{"compound": "Ga1 La4 Zn3", "space_group": "#166", "system": "(11-20)-oriented surface, 13.1 Å film", "method": "GAM", "remark": "doubtful: the cell's symmetry or starting geometry may have kept it from a lower structure", "work function [eV]": 2.99}
{"compound": "Ru3 Sc1 Ti2", "space_group": "#123", "system": "neutral vacancy on the Sc sublattice, 54-atom cell", "method": "HSEsol", "remark": "doubtful", "density of states within about 0.4 eV of the Fermi level [states/eV per atom]": 0.326}
{"compound": "Fe1 Ta1 Ti2", "space_group": "#123", "system": "(110)-oriented surface, 12.6 Å film", "method": "HSE06 hybrid DFT", "density of states within about 0.2 eV of the Fermi level [states/eV per atom]": 0.550}
{"compound": "TiCu3Ag5", "space_group": "Imm2", "method": "r²SCAN-L", "density of states within about 0.4 eV of the Fermi level [states/eV per atom]": 0.613, "spin polarisation near the Fermi level [%]": 29.43, "largest spin moment on one atom [μB]": 1.037}
{"compound": "Cu2 Mg1 S4 Si1", "space_group": "#121", "method": "r²SCAN+SOC", "theoretical widest gap near the Fermi level [eV]": 2.095, "theoretical gap between filled and empty levels [eV]": 2.095, "measured": "Cu2 Mg1 S4 Si1 (Pmn21): optical gap 3.2 eV (at an unstated temperature, by diffuse reflectance)"}
{"compound": "Ca2 Cd1 P2 Zn1", "space_group": "#10", "method": "HSE06 hybrid DFT", "mean distance from P to its 7 nearest neighbours [Å]": 2.799}
{"compound": "C1 Mo1 Nb1 Ru1", "space_group": "#187", "method": "r²SCAN+D3(BJ)-ATM", "volume [Å³/atom]": 13.2}
{"compound": "As1 P1", "space_group": "#156", "system": "two-dimensional crystal, 4 layers", "method": "rVV10", "density of states within about 0.2 eV of the Fermi level [states/eV per atom]": 0.131}
{"compound": "Ga1 Pd1 Sc1", "system": "slab cut parallel to the (001) plane, about 8 Å thick, with Al for the outermost Ga", "method": "r2SCAN meta-GGA", "density of states within about 0.2 eV of the Fermi level [states/eV per atom]": 0.698}
{"compound": "Ag2 As1 S4 Tl1", "space_group": "#23", "system": "(010)-oriented surface, 16.9 Å film", "method": "HISS", "remark": "doubtful: it includes the strain energy of another functional's geometry", "surface energy [J/m2]": 0.15}
{"compound": "MgSO4 (magnesium sulphate)", "space_group": "#82", "system": "(100)-oriented surface, 5.2 Å film", "method": "HSEsol", "electron affinity [eV]": 2.16}
{"compound": "Al1 As1 In2 P2", "space_group": "#8", "system": "neutral O in an interstitial position, 36-atom cell, from the pure elements", "method": "r²SCAN+D3(BJ)", "remark": "doubtful: it includes the strain energy of another functional's geometry", "defect formation energy [eV]": -2.39}